DFT results

formula  space group  system  method  remark  formation energy [eV per atom]  lab value
MoVTa2P4  Pm  -  PBE  -  -0.8  -
ReHfS2Se2  P3m1  -  LDA  doubtful: it includes the strain energy of another functional's geometry  -0.8  -
dilithium tungstate  Fd-3m  -  PBE  -  -2.2  Li2WO4 (R-3): formation enthalpy = -1603 kJ/mol
Pd4B3  C2/c  -  PBE  doubtful: it includes the strain energy of another functional's geometry  0.0  -
ordered Ta0.2Nb0.8N  C2/m  -  PBEsol  -  -1.2  -
Sr2HfZrO6  P4/mmm  -  LDA  doubtful: it includes the strain energy of another functional's geometry  -3.6  -
ordered ZnS0.25Se0.25Te0.5  P4/mmm  -  SevenNet-l3i5 (machine-learned potential)  -  -0.3  -
MoHfCN  P3m1  -  PBE  doubtful: it includes the strain energy of another functional's geometry  -0.6  -
Sc5YN6  C2/m  -  PET-OMat-S (machine-learned potential)  -  -1.9  -
Ba3Pb2  P43212  -  SevenNet-l3i5 (machine-learned potential)  -  -0.6  -
Ga7AlP8  P-4m2  -  PBEsol  -  -0.4  -
ordered Y3In0.5Al0.5N4  C2/m  -  RPBE  doubtful: it includes the strain energy of another functional's geometry  -1.3  -
ordered ZnS0.5Se0.5  P-4m2  -  LDA  -  -0.8  -
vacancy-ordered double perovskite rubidium hexachlorostannate(IV)  -  -  PBEsol+D3  -  -1.8  formation enthalpy = -1529 kJ/mol (single crystal, 298 K)
SnWS4  P3m1  -  rev-vdW-DF2  -  -0.5  -
HfSi2O6  C222  -  SCAN  doubtful: it includes the strain energy of another functional's geometry  -3.2  -
CuAg2Co  Pmm2  -  PBEsol  -  0.3  -
CdZnO2  P3m1  -  r²SCAN  -  -1.4  -
M'-YTaO4  P2/c  -  SevenNet-l3i5+D3(BJ) (machine-learned potential)  -  -3.3  formation enthalpy = -3.571 eV/atom (M' monoclinic, powder, 298 K, oxide melt solution calorimetry with literature oxide enthalpies)
ordered AgI0.5Br0.5  Imm2  -  PBE  -  -0.3  -
Zn4BeSe5  I-4m2  -  PET-OMAD-S (machine-learned potential)  -  -0.7  -
ordered In0.5Ga0.5Se0.5Te0.5  P-6m2  -  r2SCAN+D3(BJ)  -  -0.5  -
ordered GaSe0.75S0.25  -  two-dimensional structure  PBEsol  -  -0.6  -
disodium metasilicate  Cmc2_1  -  PBEsol  doubtful: it includes the strain energy of another functional's geometry  -2.4  formation enthalpy = -1554.9 kJ/mol, or -2.6859 eV/atom (298 K)